Crystal  Space group  Case  Method  Calculated band gap Eg [eV]  measured
Hf₅BN₄  I4/m  pressure: 1.5 GPa  HSEsol  0.00  -
Ag₂CdSiS₄  I-42m  -  HISS  2.62  Ag2CdSiS4 (Pmn21): band gap 2.56 eV (powder, diffuse reflectance)
BaCa₂Br₆ (barium calcium bromide)  P-31m  +2.4% uniaxial deformation along [0001]  DFT-HSE06  5.93  -
RbAgNa₂SeS  Imm2  with the lattice vectors of RbKNa₂SeS  DFT-HSE06  1.46  -
ZnIn₂SeS₃  Cm  -  DFT-PBEsol  1.19  -
SrIn₂Se₄ (strontium indium selenide)  I422  with the lattice vectors of CaIn₂Se₄  DFT (LDA)  1.52  -
MgCN₂  R-3m  ε_biax = +2% in the (11-20) plane  GLLB-SC  6.03  -
Rb₂HgF₅ (rubidium mercury fluoride)  P4/mmm  -  vdW-DF3-opt2  0.00  -
PtSnSb (platinum tin antimonide)  Pmn2₁  -  r²SCAN+rVV10  0.00  -
NbSn₂PtTe₈ (niobium tin platinum telluride)  P2/m  -  optPBE-vdW  0.00  -
AlSiP  Cm  -  DSH+SOC  1.83  -
Ta₂VCN₂  Cm  -  DFT-r2SCAN  0.00  -
Ga₂SbAs  R3m  superlattice with a 4 + 4 repeat  DFT-r2SCAN  0.00  GaAs0.5Sb0.5 (alloy, F-43m): band gap 0.81 eV
intermetallic Ta₅Nb₃  P4/mmm  -  DFT (LDA)  0.00  -
RbKCdS₂ (rubidium potassium cadmium sulfide)  I-4m2  -  rSCAN  1.45  -
LaMoN₃ (lanthanum molybdenum nitride)  Pmc2₁  -1.6% uniaxial deformation along [010]  DFT (LDA)  0.62  -